{"formula": "CsHgTlCl6", "sg": "P312", "xc": "r²SCAN+SOC", "conduction-band effective mass [m_e]": 0.97}
{"formula": "NaTlO", "sg": "Pmmn", "xc": "vdW-DF-C09", "remark": "doubtful", "conduction-band effective mass [m_e]": 0.36}
{"formula": "RbIBr", "sg": "Cm", "xc": "HISS", "remark": "doubtful", "conduction-band effective mass [m_e]": 0.42}
{"formula": "C4F6", "sg": "R-3m", "xc": "LDA", "remark": "doubtful", "conduction-band effective mass [m_e]": 4.66}
{"formula": "MgK2SiTeSe3", "sg": "Cm", "xc": "PBEsol", "conduction-band effective mass [m_e]": 0.48}
{"formula": "demicheleite-(Br) (bismuth sulfobromide)", "xc": "r²SCAN+D4", "conduction-band effective mass [m_e]": 0.43}
{"formula": "AgHF2 (silver bifluoride)", "sg": "P63/mmc", "case": "+0.8% biaxial strain parallel to (0001)", "xc": "GLLB-SC", "remark": "doubtful: the differences between the cells may be largely numerical noise or rounding", "conduction-band effective mass [m_e]": 0.68}
{"formula": "MgGeO3 (magnesium metagermanate)", "sg": "P21/m", "case": "uniaxial [010] strain of -3%", "xc": "LMBJ", "conduction-band effective mass [m_e]": 0.53}
{"formula": "LiCdBr3", "sg": "C2/m", "xc": "r²SCAN+D3(BJ)", "conduction-band effective mass [m_e]": 0.39}
{"formula": "LaCdPS", "sg": "R-3m", "case": "+3.6% shear strain between [0001] and [1-100]", "xc": "optB88-vdW", "conduction-band effective mass [m_e]": 0.17}
{"formula": "Cs6AgAuS2", "sg": "P-6m2", "xc": "r²SCAN", "conduction-band effective mass [m_e]": 0.59}
{"formula": "ordered Cs0.5K1.5S", "sg": "P-4m2", "xc": "LDA (VWN)", "conduction-band effective mass [m_e]": 0.34}
{"formula": "C4H9Cl2F3O3PTeSb", "sg": "P21/c", "xc": "r²SCAN+D3(BJ)-ATM", "conduction-band effective mass [m_e]": 1.35}
{"formula": "Zn4SeTe2S", "sg": "Cm", "xc": "optB88-vdW", "conduction-band effective mass [m_e]": 0.11}
{"formula": "ordered Ga0.5Al0.5Se", "sg": "P-6m2", "xc": "LDA", "remark": "doubtful", "conduction-band effective mass [m_e]": 0.57}
{"formula": "Ba2WO5", "sg": "Pnma", "xc": "PBEsol", "remark": "doubtful", "conduction-band effective mass [m_e]": 1.17}
{"formula": "GeHBr3", "sg": "P63", "xc": "MVS", "conduction-band effective mass [m_e]": 0.98}
{"formula": "AsFCl2", "sg": "Cm", "case": "at 2 GPa", "xc": "rev-vdW-DF2", "conduction-band effective mass [m_e]": 0.74}
{"formula": "BaGe3Te4", "sg": "Pm", "case": "+1.5% biaxial strain in the (100) plane", "xc": "TASK", "conduction-band effective mass [m_e]": 0.39}
{"formula": "C6H8N8O8", "sg": "C2/m", "xc": "LDA", "conduction-band effective mass [m_e]": 1.55}
{"formula": "Lu4ZrSn3O14", "sg": "R-3m", "xc": "r²SCAN", "conduction-band effective mass [m_e]": 0.38}
{"formula": "PbCdZn2Se4", "sg": "P3m1", "xc": "SCAN", "conduction-band effective mass [m_e]": 0.74}
{"formula": "Al7Sb5As2", "sg": "R3m", "xc": "r²SCAN", "conduction-band effective mass [m_e]": 0.22}
{"formula": "Tl2GeSe3", "sg": "P-1", "case": "+1.5% biaxial strain parallel to (001)", "xc": "HSE06", "remark": "doubtful", "conduction-band effective mass [m_e]": 0.58}
{"formula": "C7H5Br2NO2", "sg": "P-1", "xc": "rVV10", "remark": "doubtful", "conduction-band effective mass [m_e]": 5.51}
{"formula": "Y2PdZnO6", "sg": "R-3", "xc": "HSE06", "conduction-band effective mass [m_e]": 1.51}
{"formula": "C30H12O4", "sg": "P-1", "case": "at 4 GPa", "xc": "rVV10", "remark": "doubtful", "conduction-band effective mass [m_e]": 2.18}
{"formula": "B4P3Bi", "sg": "I-42m", "xc": "r²SCAN", "conduction-band effective mass [m_e]": 0.22}
{"formula": "NaGaO2 (sodium gallate)", "sg": "R-3m", "case": "in the AgGaO2 lattice", "xc": "r²SCAN", "conduction-band effective mass [m_e]": 0.31}
{"formula": "C6H18Cr2N12", "sg": "R-3", "xc": "TASK", "remark": "doubtful", "conduction-band effective mass [m_e]": 6.03}
{"formula": "ordered In0.5Ga0.5P", "sg": "P3m1", "case": "-0.75% biaxial strain parallel to (0001)", "xc": "AM05", "conduction-band effective mass [m_e]": 0.09, "measured": "In0.5Ga0.5P (alloy, F-43m): electron mass 0.092 m_e (film, optically detected cyclotron resonance)"}
{"formula": "C7H5NO5", "sg": "P-1", "case": "-0.8% biaxial strain parallel to (100)", "xc": "r²SCAN+rVV10", "remark": "doubtful", "conduction-band effective mass [m_e]": 3.33}